Pd3CuZn (space group Cmcm, #63) / r²SCAN+SOC (remark: doubtful) / DOS within ~0.2 eV of EF 0.386 states/eV per atom
RbHgBr3 (space group C2/m, #12) / PBEsol / compression modulus 10 GPa
MgTaNi2 (space group P4/mmm, #123), Ti dopant on a Ta site, 1 in 8 / r2SCAN / DOS within ~0.4 eV of EF 0.616 states/eV per atom
LaFI2 (space group P63/mmc, #194), two-dimensional (2D) nanosheet, 4 layers / rVV10 / calculated bandgap 2.5 eV
MgNb4O10 (space group P1), Zr substituting for Nb (site 4 of 4), 1 in 8 / HSE06 (remark: doubtful: it includes the strain energy of another functional's geometry) / substitution energy -2.0 eV
K2AgAuZrTe4 (space group C222, #21) / BLYP (remark: doubtful) / direction-averaged hole mass mh (harmonic mean) 0.824 m_0
Ba2CaPd3Bi4 (space group P-4m2, #115), neutral Pd-on-Bi antisite defect (site 2 of 3), 30-atom cell, from the pure elements / MACE-MPA-0 (machine-learned potential) / E_form 0.9 eV
ordered Cd0.5Zn0.5O (space group Pna21, #33), (010) slab, 6.9 Å film / HSEsol (remark: doubtful: it includes the strain energy of another functional's geometry) / surface energy γ 1.0 J/m2
Hf2Pt2S3Se5 (space group Cm, #8) / optB88-vdW (remark: doubtful) / me* 0.36 m_0
Rb2MgClBr3 (space group Immm), (100) surface, 5.0 Å film / r2SCAN / calculated bandgap 4.5 eV
NiAu2In (space group I4/mmm, #139), (100) slab, 8.1 Å film / LDA (remark: doubtful: it includes the strain energy of another functional's geometry) / surface energy γ 1.6 J/m2
TaV4Mo5 (space group P4/mmm, #123), (110) slab, 8.7 Å film / r²SCAN+SOC (remark: doubtful: it includes the strain energy of another functional's geometry) / surface energy γ 2.8 J/m2
Mg8ScPt6 (space group R-3, #148), (10-11) slab, 12.3 Å film / HSE06 (remark: doubtful: it includes the strain energy of another functional's geometry) / surface energy γ 1.2 J/m2
ScInAlN3 (space group P2/m), neutral N vacancy (next to 1 Al, 3 In and 2 Sc), 48-atom cell, from the pure elements / r2SCAN / E_form 2.9 eV
Fe2Ir (space group Cmcm, #63), (010) slab, 13.2 Å film / HSE06 (remark: not the ground state; doubtful: it includes the strain energy of another functional's geometry) / surface energy γ 1.2 J/m2
HfSn2Se6 (space group R-3, #148), two-dimensional (2D) nanosheet, 1 layer / mBEEF / EA 5.8 eV
Pb4CdS5 (space group Immm, #71), (100) slab, 6.1 Å film / HSE06 (remark: doubtful: it includes the strain energy of another functional's geometry) / surface energy γ 0.7 J/m2
Ba5Bi2O2 (space group C2/m, #12), (010) slab, 5.5 Å film / HISS (remark: doubtful: it includes the strain energy of another functional's geometry) / surface energy γ 0.4 J/m2
ScHfRhZn (space group F-43m, #216), neutral Hf-on-Zn antisite defect, 32-atom cell, from the pure elements / r²SCAN+SOC (remark: doubtful: it includes the strain energy of another functional's geometry) / E_form 1.9 eV
Sr2MgAu (space group P4/mmm, #123), (110) slab, 10.8 Å film / TASK / DOS within ~0.2 eV of EF 0.803 states/eV per atom
YbAg2Si2 (space group I4/mmm, #139), (100) slab, 8.3 Å film / HISS (remark: doubtful) / workfunction 4.0 eV
Ta5Nb4Pt, slab cut parallel to the (110) plane, about 9 Å thick ({110} on the underlying cubic axes), with Hf for the outermost Nb / PBEsol / DOS within ~0.2 eV of EF 1.297 states/eV per atom
ordered Hf0.5Ti0.5Te2 (space group P2/m, #10), Ta dopant on a Hf site, 1 in 4 / rVV10 / DOS within ~0.4 eV of EF 0.545 states/eV per atom
SiO2 (space group P212121, #19) / PET-OMat-S (machine-learned potential) / volume per atom 15 Å³/atom [experiment: volume 15.57 Å³/atom (diffraction)]